DFT results

Within HSE06, LiAuF6 (lithium hexafluoroaurate) [R-3] is found to have a calculated energy band gap of 4.29 eV.

CrBeCa2N4 [I-4] was studied in r2SCAN, where its calculated energy band gap equals 1.77 eV.

Within HSE06, Cs2SnO3 (cesium stannate) [Cmcm] is found to have a calculated energy band gap of 4.28 eV.

Within HSE06, TlCdO2Cl [P21/m] is found to have a calculated energy band gap of 1.19 eV.

AgBiTe2 (silver bismuth ditelluride) [P-3m1] was studied in HSE06, where its calculated energy band gap equals 0.81 eV. Measurements on AgBiTe2 (rocksalt (B1), Fm-3m) find a band gap of 0.3 eV.

LaCl (lanthanum monochloride) [R-3m] was studied in r2SCAN, where its calculated energy band gap equals 0.00 eV.

BiSeI (bismuth selenide iodide) [P63mc] was studied in HSE06+D3, where its calculated energy band gap equals 1.97 eV. In the lab, BiSeI (Pnma) shows a band gap of 1.29 eV (powder, diffuse reflectance).

Within HSE06, Rb2BaPa2O7 [I4/mmm] is found to have a calculated energy band gap of 4.98 eV.

Within r2SCAN, FeVP [Pnma] (treated as non-magnetic) is found to have a calculated energy band gap of 0.00 eV.

CuBiSBr2 [Cmcm] was studied in HSE06, where its calculated energy band gap equals 1.16 eV.

Within HSE06, PdBeF6 [P-1] is found to have a calculated energy band gap of 3.60 eV.

Within r2SCAN+rVV10, Ru4CaP4 [Cmmm] is found to have a calculated energy band gap of 0.00 eV.

SrTcO3 [Pnma] was studied in r2SCAN, where its calculated energy band gap equals 1.42 eV.

Within HSE06 with spin-orbit coupling, LaThTe2Cl3 [Cmcm] is found to have a calculated energy band gap of 0.89 eV.

RbSbO2F2 [P4/mbm] was studied in HSE06, where its calculated energy band gap equals 4.01 eV.

BiFeO3 [C2/c] was studied in r2SCAN, where its calculated energy band gap equals 2.39 eV.

Within r2SCAN, Ta2HfB7 [P2/m] is found to have a calculated energy band gap of 0.00 eV.

Within HSE06, CsC2N3 (caesium dicyanamide) [Imm2] is found to have a calculated energy band gap of 5.49 eV.

LuRbF4 [P21/m] was studied in HSE06, where its calculated energy band gap equals 8.92 eV.

Within HSE06, CdSmCsTe3 [Cmcm] (remark: 4f levels left out) is found to have a calculated energy band gap of 2.23 eV.

Within r2SCAN+U, HfCrRbF7 [Cm] is found to have a calculated energy band gap of 2.48 eV.

AgCrSe2 (silver chromium diselenide) [Fd-3m] was studied in r2SCAN, where its calculated energy band gap equals 0.12 eV. Measurements on AgCrSe2 (ordered layered phase, R3m) find a band gap of 0.5 eV (single crystal, optical conductivity from reflectivity).

Within r2SCAN+rVV10, SnMn3Se5 [C2221] is found to have a calculated energy band gap of 0.00 eV.

CaCu2TeBr2 [C2/m] was studied in HSEsol, where its calculated energy band gap equals 0.57 eV.

Within r2SCAN+rVV10, TeSe2 [C2/m] is found to have a calculated energy band gap of 0.37 eV.

NbLi3Se4 [P-43m] was studied in r2SCAN, where its calculated energy band gap equals 2.55 eV.

Within r2SCAN+rVV10, TaAgCl7 [P21/m] is found to have a calculated energy band gap of 0.41 eV.

TlCdIBr2 [I4/mcm] was studied in HSE06, where its calculated energy band gap equals 2.25 eV.

BaH2 (barium dihydride) [P42/mnm] was studied in HSE06, where its calculated energy band gap equals 2.95 eV.

ZrMnSr2O6 [C2/m] was studied in r2SCAN, where its calculated energy band gap equals 2.46 eV.

NbRb4SbCl12 [P4/mmm] was studied in HSE06, where its calculated energy band gap equals 0.20 eV.

SbBO3 [Pc] was studied in rev-vdW-DF2, where its calculated energy band gap equals 3.12 eV.